DFT results

aluminum monoxycarbide (Al2CO) (R-3m, no. 166) by HSE06 hybrid DFT (remark: doubtful: it includes the strain energy of another functional's geometry) => formation energy per atom -1.37 eV/atom
Pb2 Si3 Sn3 (P3m1, no. 156), biaxially strained by +1% in the (10-10) plane by r2SCAN meta-GGA (remark: doubtful: differences from other cells or methods may come from unequal k-meshes, smearings or other settings; without LO-TO splitting) => maximum zone-center phonon frequency (no LO-TO splitting) 315 cm^-1
Ag1 Au1 Be1 Ge1 O4 (I-4, no. 82) by PBEsol+D3 => density of electronic states g(E) within roughly 0.4 eV on either side of the Fermi level 0.350 states/eV per atom
Pt8 Sn1 (I4/mmm, no. 139) by SOGGA => formation energy per atom -0.18 eV/atom
C2 O2 Rb1 (C2/m, no. 12) by AM05 (remark: doubtful: it includes the strain energy of another functional's geometry) => formation energy per atom -1.05 eV/atom
Al3 As1 In1 N3 (Pm, no. 6) by r2SCAN meta-GGA => lowest q = 0 optical phonon frequency ν_opt (minus sign if imaginary) 85.21 cm^-1
Bi1 Sc1 Se1 (P4/nmm, no. 129) by HSE06 hybrid DFT => theoretical band gap 0.00 eV
Li2Al2SeTe3 (P3m1) by optB86b-vdW => density of electronic states g(E) within roughly 0.2 eV on either side of the Fermi level 0.959 states/eV per atom
Rh5 Ta3 (Cmmm, no. 65) by optB88-vdW (remark: doubtful: it includes the strain energy of another functional's geometry) => formation energy per atom -0.51 eV/atom
Hg1 Mg1 S2 (P-4m2, no. 115), 1 GPa by DFT (PBEsol) => lowest q = 0 optical phonon frequency ν_opt (minus sign if imaginary) 50.09 cm^-1, lattice thermal conductivity at 300 K, averaged over x, y and z 2.637 W m-1 K-1, κ_L (⊥ c, 300 K) 3.151 W m-1 K-1, κ_L along the c axis at 300 K 1.608 W m-1 K-1, mean phonon thermal conductivity κ_ph at 300 K, excluding phonon-isotope scattering 2.664 W m-1 K-1
Cl4 Cs2 Yb1 (I4/mmm, no. 139), biaxially strained by -0.75% in the (001) plane by DFT (PBEsol) (remark: doubtful; 4f levels left out) => theoretical minimum direct energy gap 5.240 eV
Al1 Ga2 N4 Sc1 (Amm2, no. 38) by PBEsol on HSE06 bands + SOC => electron mobility averaged over all directions at 300 K 1062 cm²/Vs, electron mobility along the stress direction at 300 K 1102 cm²/Vs, mean transverse electron mobility (⊥ to the loading axis, 300 K) 1041 cm²/Vs, isotropically averaged hole mobility (T = 300 K) 33.09 cm²/Vs, hole mobility along the stress direction at 300 K 11.63 cm²/Vs, 300 K mobility of holes averaged over directions perpendicular to the stress 43.82 cm²/Vs
T′-lanthanum cuprate, biaxially strained by +3% in the (110) plane by HISS (remark: without LO-TO splitting) => maximum zone-center phonon frequency (no LO-TO splitting) 501 cm^-1; vs measured: unstrained La2CuO4 (Cmce): highest zone-centre phonon 684 cm⁻¹ (10 K, infrared reflectance with Kramers-Kronig analysis)
Ga2 Li2 S1 Se3 (C2, no. 5) by HISS+SOC => cell volume per atom 22.2 Å³ per atom
Cd3 S1 Se1 Te1 (C2221, no. 20) by BEEF-vdW => theoretical band gap 0.47 eV
Hg1 Mg3 S1 Te3 (P3m1, no. 156) by MACE-MPA-0 (machine-learned potential) => single-crystal elastic constant C44 12.27 GPa, ν_H 0.337, longitudinal wave velocity of the polycrystalline aggregate 3.509 km s⁻¹, shear sound speed (polycrystalline) 1.739 km s⁻¹, Debye temperature derived from elastic moduli 182.7 K